DFT results

- Bi₂ZnNa₄ (R3̄m): HSE12 calculated smallest direct gap 0.978 eV
- Cl (Pbca), at 2 GPa: HSE12s calculated smallest direct gap 3.918 eV, hole mass (harmonic mean over directions) 2.521 m_e
- K3NaAu2Sb2 (Pm): DFT-HSE06 calculated smallest direct gap 1.426 eV, hole mass (harmonic mean over directions) 0.917 m_e
- ordered AlP₀.₅Sb₀.₅ (P3m1): HSE12s calculated smallest direct gap 0.883 eV
- ordered Sc₀.₂Al₀.₄Ga₀.₄N (I4̄m2), +1% biaxial strain in the (001) plane, other dimensions held: DFT-HSE06 calculated smallest direct gap 3.707 eV, energy relative to the unstrained cell 2.902 meV/atom, mean in-plane stress, positive in tension 4.062 GPa
- ordered Cd₀.₅Zn₀.₅Se (Pna2₁), on the lattice of CdZnS2: DFT-HSE06 calculated smallest direct gap 2.406 eV [measured: unstrained Cd0.5Zn0.5Se (alloy, F-43m): band gap 2.1 eV (experimental value quoted from Adachi's 2009 compilation)]
- YAgSe2 (C2/m): DFT (LDA) calculated smallest direct gap 1.587 eV
- AlPGeS (P3m1), on the lattice of AlPSiS: LDA+SOC calculated smallest direct gap 1.886 eV
- ordered WS₁.₅Se₀.₅ (Cm), +1.2% biaxial strain in the (100) plane: HSE06@PBE calculated smallest direct gap 2.038 eV
- ordered Al₀.₅Ga₀.₅PTe₂Se₂ (P1), +0.5% uniaxial strain along [100]: GLLB-SC calculated smallest direct gap 1.603 eV
- Ba2CaUO6 (Fm-3m): DFT-r2SCAN calculated smallest direct gap 2.467 eV
- NbGaBa₂O₆ (P4/mmm), -2.4% uniaxial strain along [100]: evGW0@PBEsol calculated smallest direct gap 3.153 eV
- BaKP (F4̄3m): DFT-HSE06 calculated smallest direct gap 2.009 eV, shear modulus (Hill average) 12.97 GPa, Young's modulus (Hill average) 33.38 GPa, elastic constant C11 50.91 GPa, elastic constant C12 13.67 GPa, elastic constant C44 10.15 GPa
- Sn₂Cd₃Se₃TeS (Cm): DFT-PBEsol calculated smallest direct gap 1.144 eV
- BeSe2 (Pnnm): LDA (VWN) calculated smallest direct gap 0.384 eV
- GeBi₆Te₁₀ (R3̄m), -2.4% biaxial strain in the (0001) plane: HSE06+D3(BJ) calculated smallest direct gap 1.149 eV